Computed values

PBEsol+D3(BJ) gives Cs₂F₄Sr in I4/mmm, No. 139 (biaxial ε∥ = +0.5%, (001) plane) a V/N of 22.2 Å³/atom. r2SCAN+SOC predicts that ordered W₀.₇₅Mo₀.₂₅ in Fm-3m, No. 225 has a V/N of 15.8 Å³/atom. PBEsol gives B6P2AsSb3 in P3m1 a V/N of 15.0 Å³/atom. PBEsol gives Ba₂IrNiO₆ in Fm-3m, No. 225 (biaxial ε∥ = +3%, (001) plane) a V/N of 13.0 Å³/atom. PET-OMat-S (machine-learned potential) predicts that ordered Fe₂Sb₀.₅As₀.₅ in Imma, No. 74 has a V/N of 14.6 Å³/atom. r2SCAN+D3(BJ) predicts that S₂Ti in P6₃mc, No. 186 (biaxial ε∥ = +0.8%, (0001) plane) has a V/N of 19.7 Å³/atom. When unstrained S2Ti (C2/m) is measured, the volume is 39.12 Å³/atom (diffraction). rVV10 gives SiSe2 in Ibam (at 4 GPa) a V/N of 24.1 Å³/atom. As measured, SiSe2 (Ibam) at ambient pressure has a volume of 28.25 Å³/atom (diffraction). HSE06+D3(BJ) gives MgTe in R-3m, No. 166 (biaxial ε∥ = +0.5%, (0001) plane) a V/N of 30.7 Å³/atom. When unstrained MgTe (P63mc) is measured, the volume is 33.00 Å³/atom (diffraction). SevenNet-l3i5 (machine-learned potential) predicts that GdGe₂LiPt in I-4m2, No. 119 has a V/N of 18.3 Å³/atom. WC predicts that Na3LuBr6 in R3 has a V/N of 30.3 Å³/atom. HSE06 gives RuTi₂Zn in P4/mmm, No. 123 (uniaxial [001] strain of +1%) a V/N of 14.8 Å³/atom. SCAN+rVV10 gives O₃Sc₂ in R-3, No. 148 a V/N of 12.3 Å³/atom. Experimentally, O3Sc2 (Ia-3) has a volume of 11.80 Å³/atom (diffraction). rigid-ion Morse (force field) predicts that Mg2SiO4 in P-3m1 (+1.5% biaxial strain in the (0001) plane) has a V/N of 11.0 Å³/atom. As measured, unstrained Mg2SiO4 (Pnma) has a volume of 10.34 Å³/atom (diffraction). r2SCAN gives AlCsTe₂ in C2/c, No. 15 a V/N of 42.1 Å³/atom. SOGGA gives Fr₂H₄Mg in I4/mmm, No. 139 a V/N of 19.1 Å³/atom. PET-OMAD-S+D3(BJ) (machine-learned potential) gives ordered LuInSe₂.₅S₀.₅ in Cm, No. 8 a V/N of 25.3 Å³/atom. HSE06 predicts that Heusler FeCo2Ge in Fm-3m has a V/N of 11.7 Å³/atom. PET-MAD-S 1.6 (machine-learned potential) predicts that AlTaZr₄ in Amm2, No. 38 has a V/N of 21.0 Å³/atom. optB86b-vdW gives Ag2HgSiS3Te in Cm a V/N of 24.0 Å³/atom. SevenNet-l3i5 (machine-learned potential) predicts that SnZr₃ in Pm-3m, No. 221 has a V/N of 22.4 Å³/atom. Measurements on SnZr3 (Pm-3n) find a volume of 22.31 Å³/atom (diffraction). HSE06 gives In3GaAlN5 in R3m (+3% biaxial strain in the (10-10) plane) a V/N of 14.1 Å³/atom. rVV10 predicts that Br₆In₂Ra in R3, No. 146 has a V/N of 38.5 Å³/atom. r2SCAN+D3(BJ)-ATM gives ScTiB4 in P6/mmm (1 + 1 superlattice) a V/N of 9.2 Å³/atom. PBEsol gives AsFe₂LaSb in Cmcm, No. 63 a V/N of 18.7 Å³/atom. r2SCAN+D3(BJ) predicts that ordered In₀.₅Ga₀.₅P₀.₂₅Sb₀.₇₅ in Cm, No. 8 (1.5 GPa) has a V/N of 28.3 Å³/atom. vdW-DF-C09 gives NiAs-type MgSe in P6₃/mmc, No. 194 a V/N of 20.7 Å³/atom. HSE06 predicts that O₅Ta₂ in Pmmn, No. 59 (20 GPa) has a V/N of 12.8 Å³/atom. In experiments on O5Ta2 (Pmmm) at ambient pressure, the volume is 12.73 Å³/atom (diffraction). r2SCAN+D3(BJ)-ATM predicts that Cl₆HfRb₂ in R-3, No. 148 has a V/N of 28.5 Å³/atom. HSE06 gives Pt₂SiTi₃ in P4/mmm, No. 123 a V/N of 14.8 Å³/atom. AM05 predicts that rock-salt AlN (biaxial ε∥ = -1.2%, (001) plane) has a V/N of 8.1 Å³/atom. Experiment gives unstrained AlN (P63mc) a volume of 10.43 Å³/atom (diffraction). SCAN+rVV10 gives Se₄SnZr in P2/m, No. 10 a V/N of 26.6 Å³/atom. PBEsol gives Y3Zn2CdIn6 in C2/m (+2% uniaxial strain along [010]) a V/N of 22.4 Å³/atom.